Simulation summary

In experiments on unstrained MgO (rock-salt, Fm-3m), the band gap is 7.8 eV (approximate). PBE gives magnesium monoxide (-1.5% biaxial strain parallel to (111)) a calculated direct band gap of 4.942 eV.
PBEsol gives CoNiTi2O6 in #146 ([0001] axis strained by +1.5%, remaining dimensions unchanged) a magnetization M of 0.50 μ_B/atom.
In experiments on CdO (Fm-3m), the highest zone-centre phonon is 262 cm⁻¹ (rocksalt, infrared measurements). PET-OMat-S (machine-learned potential) predicts that CdO in Fm-3m (remark: without LO-TO splitting) has a highest-frequency Γ mode without LO–TO splitting of 232 1/cm.
SCAN predicts that cubic BaTiO3 in Pm-3m (+2.4% biaxial strain in the (001) plane) (remark: doubtful) has a mh* (harmonic average over directions) of 1.229 m0.
PBEsol gives ordered ZnS0.75Se0.25 in #6 a calculated direct band gap of 1.763 eV.
PBEsol predicts that In2ScGa2AlN6 in #8 (under uniaxial strain of -0.5% in the [001] direction) has a unit-cell parameter a of 12.21 Å, a lattice constant b of 3.338 Å, a unit cell dimension c of 7.862 Å, a mass density of 5.620 g/cm³, a mean nearest-neighbour distance of 1.973 Å and a minimum distance from N to its nearest neighbors of 1.881 Å.
PBE predicts that ordered TaW1.5Mo0.5N3 in #38 (under uniaxial strain of +1.5% in the [010] direction) has an average volume per atom of 10.6 Å^3/atom.
PBEsol predicts that ordered Cd0.75Zn0.25S in #215 has a Voigt–Reuss–Hill shear modulus of 20.94 GPa, a Hill-averaged Young's modulus of 56.80 GPa, an elastic stiffness c11 of 82.10 GPa, an elastic stiffness c12 of 57.79 GPa and an elastic stiffness c44 of 30.13 GPa.
PET-MAD-S 1.6+D3(BJ) (machine-learned potential) gives BiSbSeTe2 in #8 (under uniaxial strain of -0.8% in the [100] direction) an average volume per atom of 31.9 Å^3/atom.
LDA predicts that ThAu2 in #191 has a density of states within about 0.2 eV of the Fermi energy of 0.609 states/eV per atom and a mean Fermi velocity ⟨vF⟩ of 4.810 10⁵ m/s.
PBEsol gives LaFe3Pb2 in P6/mmm (at 3 GPa) a unit-cell parameter a of 5.596 Å, a unit cell dimension c of 4.246 Å, a mass density of 10.40 g/cm³, a mean nearest-neighbour distance of 2.761 Å and a ⟨d⟩ from the Fe site to its 8 NNs of 2.733 Å.
In the lab, unstrained ZnSe (F-43m) shows a volume of 22.76 Å³/atom (diffraction). Stillinger-Weber (force field) predicts that zinc monoselenide (-1.5% biaxial strain parallel to (001)) has an average volume per atom of 22.4 Å^3/atom.
PBE gives Fe3Sn in #225 (remark: doubtful) a mass density of 8.727 g/cm³.
HSEsol gives Zr4CBi4 in #139 a calculated band gap of 0.00 eV.
PBE gives WTiO4 in #14 (under uniaxial strain of -1% in the [100] direction) an average volume per atom of 11.1 Å^3/atom.
MACE-MPA-0+D3(BJ) (machine-learned potential) gives In2SiGeO7 in #8 an average volume per atom of 12.7 Å^3/atom.
PBE gives Cs3KRb2Cl3Br3 in Cmm2 (+3.6% biaxial strain in the (010) plane) a largest Rb–ligand distance in the first coordination shell of 4.490 Å and a relative change in the (010) interplanar spacing of -2.954 %.
PBE gives GaPSe4 in #82 (-2.4% biaxial strain parallel to (001)) a calculated direct band gap of 1.867 eV.
PBEsol gives Zr2CrB2 in P4/mbm (+2% biaxial strain in the (001) plane) (remark: not the ground state) a calculated band gap of 0.00 eV.
LDA gives Hf2W3N5 in I4/mmm an average volume per atom of 10.4 Å^3/atom.
rSCAN predicts that ordered CrZr0.5Ti0.5N2 in #25 (remark: doubtful: it includes the strain energy of another functional's geometry) has an E_form of -1.34 eV/atom.
LDA predicts that MgVAsO6 in #8 (under uniaxial strain of +1.5% in the [001] direction) has a conduction-band effective mass of 2.70 m0.
EAM (force field) gives hcp Mg in P63/mmc (+2.25% uniaxial strain along [11-20]) an energy relative to the unstrained structure of 1.958 meV/atom and a uniaxial stress (tension positive) of 1.178 GPa.
PBEsol gives GeTiO4 in #65 a mass density of 5.143 g/cm³, a mean nearest-neighbour distance of 1.912 Å, a unit-cell parameter a of 6.403 Å, a lattice constant b of 6.429 Å, a unit cell dimension c of 2.894 Å and a ⟨d⟩ from the Ti site to its 6 NNs of 1.948 Å.
PBE predicts that W2TaN3 in #187 has a mass density of 15.48 g/cm³, a mean nearest-neighbour distance of 2.212 Å, a unit-cell parameter a of 2.903 Å, a unit cell dimension c of 8.685 Å and a ⟨d⟩ from the Ta site to its 6 NNs of 2.225 Å.
In the lab, GaP (wurtzite, P63mc) shows a band gap of 2.13 eV (nanostructure, 4 K). HSE06 gives hexagonal gallium monophosphide a calculated direct band gap of 2.105 eV.
r2SCAN predicts that Cd2Hg2SeTe3 in R3m (+0.75% biaxial strain in the (0001) plane) has a unit-cell parameter a of 4.616 Å, a unit cell dimension c of 44.39 Å, a mass density of 6.615 g/cm³, a mean nearest-neighbour distance of 2.780 Å, a minimum distance from Te to its nearest neighbors of 2.832 Å and a largest Te–ligand distance in the first coordination shell of 2.848 Å.
GFN1-xTB (tight binding) predicts that SnSi11 in #8 (remark: doubtful: the gap is so narrow that the bands may be inverted) has a conduction-band effective mass of 0.40 m0.
PBE predicts that ordered Sn0.25Si0.75O2 in #71 has an E_form of -2.22 eV/atom.
PBE predicts that barium monogermanide in #63 (under uniaxial strain of +1% in the [001] direction) (remark: doubtful) has a mean Fermi velocity ⟨vF⟩ of 3.062 10⁵ m/s.
PET-OMAD-S (machine-learned potential) predicts that InGa3Al3Sb7 in #8 has a softest optical mode frequency at q = 0 (negative if unstable) of 37.93 1/cm.
PBE predicts that LaTiFe4Si4 in #12 (remark: doubtful) has a highest spin moment of any atom of 0.157 μB.